Q: What does r²SCAN give for a substitutional sulfur impurity at the fluorine site (S_F) (site 2 of 4) in CsAs4F13 [I-4] (1 of 26 replaced)?
A: The computed maximum gap around the Fermi energy is 2.995 eV and the computed HOMO-LUMO gap is 1.236 eV.

Task: estimate the HSE06@PBE result for ordered In0.5Al0.5As0.5P0.5 [Pmm2].
Answer: computed maximum gap around the Fermi energy 1.785 eV and computed HOMO-LUMO gap 1.785 eV

Q: What does DFT-LDA give for a substitutional oxygen impurity at the nitrogen site (O_N) in ordered Sc0.5Ga0.5N [P-4m2] (12.5% O doping)?
A: The computed maximum gap around the Fermi energy is 1.700 eV and the computed HOMO-LUMO gap is 0.000 eV.

Task: estimate the r2SCAN+D4 result for ordered Sb2S1.5Se1.5 [P2_1/m].
Answer: computed maximum gap around the Fermi energy 1.002 eV and computed HOMO-LUMO gap 1.002 eV
In experiments on Sb2S1.5Se1.5 (alloy, Pnma), the band gap is 1.33 eV (nanostructure, optical absorption).

Q: What does HSE give for a neutral oxygen-site vacancy (V_O) (site 6 of 6) in Pb3ZrTi2O9 (lead zirconium titanium oxide) [P4mm] (supercell of 30 atoms)?
A: The computed maximum gap around the Fermi energy is 1.419 eV and the computed HOMO-LUMO gap is 0.753 eV.

Task: estimate the rev-vdW-DF2 result for neutral molybdenum on the tungsten site (Mo_W) in ordered W0.5Mo0.5Se0.5Te1.5 [P3m1] (supercell of 24 atoms).
Answer: computed maximum gap around the Fermi energy 0.639 eV and computed HOMO-LUMO gap 0.639 eV

Task: estimate the PBE+D3+SOC result for Sb substituting for Sn in SnGeO4 [I41md] (25% Sb).
Answer: computed maximum gap around the Fermi energy 0.208 eV and computed HOMO-LUMO gap 0.000 eV

Q: What does GGA-PBE give for Cd4S3Se [P3m1]?
A: The computed maximum gap around the Fermi energy is 0.857 eV and the computed HOMO-LUMO gap is 0.857 eV.

Task: estimate the HSE result for strontium titanium trioxide (SrTiO3) [Pm].
Answer: computed maximum gap around the Fermi energy 3.301 eV and computed HOMO-LUMO gap 3.301 eV
As measured, SrTiO3 (cubic perovskite) has a band gap of 3.3 eV (stated as direct at zone centre).

Task: estimate the DFT-LDA result for a neutral Te vacancy (site 2 of 5) in Cd4ZnTe5 [Cm] (30-atom cell).
Answer: computed maximum gap around the Fermi energy 0.589 eV and computed HOMO-LUMO gap 0.589 eV
As measured, Cd0.8Zn0.2Te (alloy, F-43m) has an optical gap of 1.57 eV (300 K, transmission cut-on energy, optical transmission).

Q: What does DFT-LDA give for a substitutional barium impurity at the strontium site (Ba_Sr) in Sr2HfO4 (strontium hafnium oxide) [Pbam] (1 of 8 replaced)?
A: The computed maximum gap around the Fermi energy is 3.198 eV and the computed HOMO-LUMO gap is 3.198 eV.

Task: estimate the MS2 result for ordered Ge1.5Si1.5N4 [Cc].
Answer: computed maximum gap around the Fermi energy 3.564 eV and computed HOMO-LUMO gap 3.564 eV